Simulation summary

With r2SCAN+rVV10, we obtain for TaWSe2Te2 (P-6m2) a ρ of 9.044 g/cm^3, an average nearest-neighbor distance of 2.665 Å, a lattice constant a of 3.475 Å, a cell parameter along the c axis of 13.66 Å and a mean distance between the tantalum site and the 6 closest atoms of 2.760 Å.
Calculations on orthorhombic Y3Sc2AlN6 (Cmmm) with PET-OMAD-S (machine-learned potential) yield an atomic volume of 12.6 Å³ per atom.
With HSE06 hybrid DFT, we obtain for BaMgCuAs2 (I-4m2) (remark: doubtful: it relaxed to a cell whose proportions differ from the given one's by over 8%) a ΔE_f of -0.78 eV/atom.
Calculations on monoclinic ordered FeAl0.5Ga1.5 (C2) with r2SCAN meta-GGA yield an avg. distance from Al to its 10 NNs of 2.640 Å and an avg. distance from Ga to its 10 NNs of 2.640 Å.
With PET-OMAD-S (machine-learned potential), we obtain for VW (Pm-3m) a relative energy vs. the Cmmm polymorph of -13.92 meV per atom.
Calculations on rhombohedral ordered AlP0.8Sb0.2 (R3m) with r2SCAN meta-GGA yield a ΔE_f of -0.59 eV/atom.
With PET-MAD-S 1.6+D3(BJ) (machine-learned potential), we obtain for rhombohedral In3Se2SF3 (R32) a ΔE_f of -1.50 eV/atom.
Calculations on orthorhombic Ba4Zn4SiGePb2 (Imm2) with DFT (PBEsol) yield an atomic volume of 29.1 Å³ per atom.
Calculations on GePb2Te3 (P-3m1) (at 2 GPa) with HSE06 hybrid DFT (remark: without LO-TO splitting) yield a highest Γ-point phonon frequency of 150 cm-1.
With DFT-LDA, we obtain for tetragonal TiAg5 (P4/mmm) (lattice fixed to that of ZrAg5) a net magnetic moment μ of 0.00 Bohr magnetons per atom.
With MACE-MPA-0 (machine-learned potential), we obtain for cubic Sc3InO (Pm-3m) a ΔE_f of -1.54 eV/atom.
With DFT (PBEsol), we obtain for rhombohedral MgInAlO4 (R3m) a calculated minimum direct band gap of 2.807 eV.
Calculations on Heusler FeCo2Sn (Fm-3m) with DFT-LDA yield a net magnetic moment μ of 1.22 Bohr magnetons per atom. Measurements on FeCo2Sn (Fm-3m) find a saturation moment per atom of 1.295 μB (film, 5 K, magnetometry).
Calculations on rhombohedral In2GaAlP4 (R3m) with GFN1-xTB (tight binding) yield an atomic volume of 23.9 Å³ per atom.
Calculations on delafossite PdCoO2 with LDA+U yield a calculated energy band gap of 0.00 eV. When PdCoO2 (R-3m) is measured, the band gap is 0 eV (delafossite, metallic, no gap).
Calculations on monoclinic Cu2CdGeSe3Te (Cm) with HSE06 hybrid DFT yield a ΔE_f of -0.42 eV/atom.
With HSE06 hybrid DFT, we obtain for tetragonal AgRu7 (P4/mmm) (lattice fixed to that of AgCu7) (remark: without LO-TO splitting) a highest Γ-point phonon frequency of 303 cm-1.
With DFT-LDA, we obtain for rhombohedral CdIn2SnO6 (R3) (uniaxial strain ∥ [1-100]: -1.5%) a calculated minimum direct band gap of 1.012 eV.
With HISS, we obtain for cubic PtSn (P2_13) (lattice fixed to that of RhSn) a calculated energy band gap of 0.00 eV. In experiments on unstrained PtSn (B8_1, P63/mmc), the band gap is 0 eV (a metal, no gap).
Calculations on monoclinic Al3PAsSb (Cm) with HSE06 hybrid DFT yield a ΔE_f of -0.49 eV/atom.
With SevenNet-0 (machine-learned potential), we obtain for rhombohedral TiWC2 (R3m) a minimum optical phonon frequency ω_min at the Γ point (imaginary modes negative) of 115.0 cm-1.
With DFT-LDA, we obtain for rhombohedral Li3BaSr2P3 (R32) (remark: doubtful: it includes the strain energy of another functional's geometry) an enthalpy of mixing ΔH_mix from the P-6m2 end members LiSrP and LiBaP of 8.773 meV per atom.
With PET-OMat-S (machine-learned potential), we obtain for trigonal Be3Zn5S8 (P3m1) a C44 of 34.19 GPa, a Poisson's ratio from the Hill-averaged bulk and shear moduli of 0.279, a polycrystalline P-wave velocity of 6.020 km s⁻¹, a v_t (polycrystal) of 3.332 km s⁻¹ and a Debye characteristic temperature from elastic data of 421.2 K.
Calculations on orthorhombic AuBiOTe (Cmme) (at a pressure of 4.5 GPa) with r2SCAN meta-GGA yield a minimum optical phonon frequency ω_min at the Γ point (imaginary modes negative) of 10.67 cm-1.